Q: What does PBEsol give for Ti (space group R-3m) (-1.6% uniaxial strain along [1-100])?
A: The average volume per atom is 16.6 Å^3/atom.
In experiments on unstrained Ti (P63/mmc), the volume is 17.64 Å³/atom (diffraction).

Task: estimate the r2SCAN result for Mg₃HgS₃Se (space group Amm2) (on the lattice of Cd3HgS3Se).
Answer: directionally averaged hole effective mass (harmonic mean) 0.516 m_e, polycrystalline shear modulus in the Voigt-Reuss-Hill approximation 20.18 GPa, Hill-averaged Young's modulus 51.60 GPa, Hill-averaged Poisson ratio 0.278 and longitudinal sound velocity v_l (polycrystalline) 4.322 km/s

Task: estimate the SevenNet-0 (machine-learned potential) result for Sc2GeTe4 (space group Fd-3m).
Answer: longitudinal sound velocity v_l (polycrystalline) 3.095 km/s, speed of sound (shear waves, polycrystal) 1.224 km/s and Θ_D (elastic) 129.0 K

Task: estimate the HSE06 result for MnFeNi₄Ga₂ (space group P4/mmm) (+3% uniaxial strain along [001]) (remark: doubtful: it relaxed to a cell whose proportions differ from the given one's by over 8%).
Answer: calculated VBM–CBM gap 0.00 eV

Task: estimate the rVV10 result for As₅P₃ (space group P1) (P1 order with 42% unlike pairs) (remark: doubtful: the gap is so narrow that the bands may be crossed or inverted).
Answer: calculated direct band gap 0.021 eV

Q: What does MACE-MPA-0 (machine-learned potential) give for NbMoC₂ (space group P-6m2)?
A: The polycrystalline shear modulus in the Voigt-Reuss-Hill approximation is 113.0 GPa, the Hill-averaged Young's modulus is 307.7 GPa, the elastic modulus C11 is 527.9 GPa, the elastic modulus C12 is 254.1 GPa, the elastic modulus C13 is 277.4 GPa and the elastic modulus C33 is 681.6 GPa.

Task: estimate the SG4 result for HfPtAu7 (space group Imm2).
Answer: formation energy -0.22 eV atom⁻¹

Q: What does OFR2 give for CaRhCl₆ (space group R-3) (+3.38% shear strain between [0001] and [11-20])?
A: The calculated VBM–CBM gap is 0.00 eV.